Simulation summary

Hf4ZrN6 (Cmcm) | r2SCAN meta-GGA | formation energy: -1.91 eV/atom
orthorhombic perovskite yttrium orthoscandate | r²SCAN+rVV10 | formation energy: -3.92 eV/atom
Ag2GaSr (Pnma) | r2SCAN meta-GGA | formation energy: -0.30 eV/atom
A15 IrV3 (Pm-3n) | r2SCAN meta-GGA | formation energy: -0.57 eV/atom
Cu8Ni4Y (I4/mmm) | r2SCAN meta-GGA | formation energy: -0.09 eV/atom
CdNa2O8Sn3 (R-3m) | HSE06 hybrid DFT | formation energy: -1.62 eV/atom
HgMg2S3 (Fdd2) | r²SCAN+rVV10 | formation energy: -1.16 eV/atom
AsCa4OSb (I4mm) | rev-vdW-DF2 | formation energy: -1.79 eV/atom
N4Ti4V (I4/m) | r2SCAN meta-GGA | formation energy: -1.72 eV/atom
Heusler Co2FeGa | r2SCAN meta-GGA | formation energy: -0.25 eV/atom; vs experiment: formation enthalpy -103 kJ/mol, or -0.267 eV per atom (give or take 0.027, at 298 K, by direct synthesis calorimetry)
BBaS3 (P21/c) | r2SCAN meta-GGA | formation energy: -1.29 eV/atom
ZrNb3C4 (I4/mmm) | r2SCAN meta-GGA | formation energy: -0.73 eV/atom
pyrite-type platinum dibismuthide (Pa-3) | r2SCAN meta-GGA | formation energy: -0.27 eV/atom
Ca5N6Si2 (C2/c) | r2SCAN meta-GGA | formation energy: -1.35 eV/atom
HfN2Ti (P63/mmc) | r2SCAN meta-GGA | formation energy: -1.90 eV/atom
InLaPt (P-62m) | DFT (PBEsol) | formation energy: -0.97 eV/atom
B3Ge2Ni8 (Pmmn) | r2SCAN meta-GGA | formation energy: -0.30 eV/atom
Hg2Mg3Se5 (I-4m2) | r²SCANh | formation energy: -1.01 eV/atom
NRe3 (P-6m2) | r²SCAN+rVV10 | formation energy: -0.14 eV/atom
Mg2ZnS3 (Cmc21) | HSE06 hybrid DFT | formation energy: -1.37 eV/atom
Au4K2Sr (R-3m) | r²SCAN+rVV10 | formation energy: -0.44 eV/atom
potassium hafnium fluoride (K2HfF6) (C2/c) | r²SCAN0 | formation energy: -3.80 eV/atom
AlSc2 (P63/mmc) | r2SCAN meta-GGA | formation energy: -0.38 eV/atom
C5Hf4Ti (R-3m) | r2SCAN meta-GGA | formation energy: -1.04 eV/atom